Calculated properties

| compound | symmetry | method | remark | magnetic moment [μ_B/atom] | measured |
|---|---|---|---|---|---|
| Mn2CoSn | Pmm2, orthorhombic | GGA-PBE | - | 0.00 | Mn2CoSn (F-43m): saturation moment per atom = 0.745 μB (polycrystal, 5 K, SQUID) |
| Tc3Ge3As4 | R-3m, rhombohedral | r2SCAN+rVV10 | - | 0.00 | - |
| KBe4SbO7 | P3m1, trigonal | r²SCAN | - | 0.00 | - |
| elpasolite Cs2KAlF6 | - | r2SCAN0 | - | 0.00 | - |
| NaTmS2 | R-3m | r²SCAN | 4f moments left out | 0.00 | - |
| Th3C | Immm, orthorhombic | r²SCAN | - | 0.00 | - |
| TlBa2TaO6 | C2/m, monoclinic | r²SCAN | - | 0.00 | - |
| Ta3C2N | R-3m, rhombohedral | GGA-PBE | - | 0.00 | - |
| Sc2Zr7In | P2_1/m, monoclinic | r²SCAN | - | 0.13 | - |
| SrPtPb3 | I4mm, tetragonal | r²SCAN | - | 0.00 | - |
| germanium oxide | Pnma, orthorhombic | HSE | - | 0.00 | - |
| high-temperature barium metasilicate | - | GGA-PBE | - | 0.00 | - |
| AgBr2 | P-3m1, trigonal | r2SCAN+rVV10 | - | 0.33 | - |
| K2PtZn | P-3m1, trigonal | r2SCAN+rVV10 | - | 0.00 | - |
| AsSBr | P21/c | r2SCAN+D4 | - | 0.00 | - |
| LaIrTe | F-43m, cubic | r²SCAN | - | 0.00 | - |
| MoOs2Ir | Cmcm, orthorhombic | GGA-PBE | - | 0.00 | - |
| Sr2CoPoO6 | P21/c | r2SCAN+U | - | 0.00 | - |
| MoB2O6 | P2 | r²SCAN | - | 0.00 | - |
| Sr2ZnWO6 | P21/c | GGA-PBE | - | 0.00 | - |
| Rb4LiAgO4 | C2/m, monoclinic | HSE | - | 0.00 | - |
| Cu3FePdO8 | Cm, monoclinic | r²SCAN | - | 0.00 | - |
| Sc7Ni6Sb7 | R3, rhombohedral | GGA-PBE | - | 0.00 | - |
| zinc dichloride | I4_1/amd, tetragonal | r²SCAN | - | 0.00 | - |
| magnesium hydroxide chloride | P6_3mc, hexagonal | r2SCAN+rVV10 | - | 0.00 | - |
| LiTlO2 | I4_1/amd, tetragonal | r2SCANh | - | 0.00 | - |
| potassium thiotellurite | Cc, monoclinic | HSEsol | - | 0.00 | - |
| CaAs2O6 | P-31m, trigonal | GGA-PBE | - | 0.00 | - |
| K4Ra2SnAs4 | P6_3, hexagonal | r2SCAN+rVV10 | - | 0.00 | - |
| titanium difluoride | Fm-3m, cubic | r2SCAN+U | the magnetic order is undecided | 0.67 | - |
| PdClF | P21/c | r²SCAN | - | 0.00 | - |
| LuAuCd | P-62m, hexagonal | r²SCAN | - | 0.00 | - |